Calculated properties

A two-dimensional (2D) nanosheet of YLuCl6 (space group C2, No. 5) (4 layers) was studied in r2SCAN+D3(BJ)-ATM, where its ionization energy equals 8.50 eV.
Within PBE, the (11-20) face of GaAlInP3 (space group P3m1, No. 156) (4.0 Å film) is found to have an ionization energy of 5.72 eV.
Within PBE, a two-dimensional (2D) nanosheet of ordered W0.5Mo0.5O3 (space group Pmc2_1, No. 26) (2 layers) (remark: doubtful) is found to have an ionization energy of 7.38 eV.
The (110) face of 3C-silicon carbide (space group F-43m, No. 216) (7.7 Å film, hydrogen-capped) was studied in r2SCAN+D3(BJ), where its ionization energy equals 5.33 eV.
Within PBEsol, the (110) surface of zinc-blende CdS (space group F-43m) (18.6 Å film) is found to have an ionization energy of 5.98 eV. As measured, CdS (phase not stated) has an ionisation energy of 6.7 eV (single crystal, (110) face, 1x1 surface).
Within optB88-vdW, the (11-20) face of PbSnSSe (space group R3m, No. 160) (6.4 Å film) is found to have an ionization energy of 4.65 eV.
A two-dimensional (2D) nanosheet of WTe2 (tungsten ditelluride) was studied in HSE06@PBE, where its ionization energy equals 4.72 eV.
Within r2SCAN+D3(BJ)-ATM, the (110) surface of antifluorite K2O (space group Fm-3m) (4.5 Å film) is found to have an ionization energy of 2.26 eV.
A sheet of Sn2SSe (space group Amm2) (2 layers) was studied in LDA (remark: doubtful), where its ionization energy equals 4.46 eV.
The (11-20) face of YScAlN3 (space group P3m1, No. 156) (4.8 Å film) was studied in PBEsol, where its ionization energy equals 3.48 eV.
The (100) surface of GeSiO4 (space group P-421m) (6.5 Å film) was studied in LDA, where its ionization energy equals 8.85 eV.
Within PBEsol, the (010) face of ordered AlP0.25As0.25Sb0.5 (space group Cm, No. 8) (4.1 Å film) is found to have an ionization energy of 5.48 eV.
Within r2SCAN+D3(BJ), a (10-10) slab of GaN (gallium nitride) (about 11 Å thick, with In for the outermost Ga) is found to have an ionization energy of 4.90 eV.
Within PBEsol, the (010) face of ordered Sc0.5Al0.5N (space group C2/m, No. 12) (6.0 Å film) is found to have an ionization energy of 3.89 eV.
The (11-20) face of CaTiO2Te (space group P3m1, No. 156) (5.5 Å film) was studied in PBEsol, where its ionization energy equals 4.38 eV.
The (11-20) face of ordered InGa0.5Al0.5O3 (space group R-3, No. 148) (7.9 Å film) was studied in PBEsol, where its ionization energy equals 6.54 eV.
The (100) face of ordered InAs0.2Sb0.8 (space group I-4m2, No. 119) (9.3 Å film) was studied in r2SCAN, where its ionization energy equals 4.83 eV.
A two-dimensional (2D) nanosheet of beta-gallium selenide (2 layers) was studied in LDA, where its ionization energy equals 5.53 eV. In the lab, GaSe (P-6m2) shows an ionisation energy of 5.4 eV (ultraviolet photoemission in ultrahigh vacuum).
The (001) face of NiNbO4 (space group P2/c, No. 13) (7.5 Å film) was studied in r2SCAN+rVV10, where its ionization energy equals 7.28 eV.
A sheet of SnSSe (space group P3m1) (5 layers) was studied in PBE+D3(BJ) (remark: doubtful), where its ionization energy equals 6.22 eV.
A two-dimensional (2D) nanosheet of ordered W0.5Mo0.5Se1.5Te0.5 (space group Pmc2_1, No. 26) (1 layer) was studied in PBE+D3(BJ) (remark: doubtful), where its ionization energy equals 5.25 eV.
Within PBEsol, the (10-10) face of w-boron nitride (6.6 Å film) is found to have an ionization energy of 5.75 eV.
The (110) face of chalcopyrite-type LiPN2 (9.7 Å film) was studied in PBE+D3(BJ), where its ionization energy equals 6.06 eV.
Within PBEsol+U, the (101) face of NiO (nickel oxide) (space group P4_2/mmc, No. 131) (9.7 Å film) is found to have an ionization energy of 6.14 eV. In experiments on NiO (phase not stated), the ionisation energy is 5.4 eV (approximate, p-type).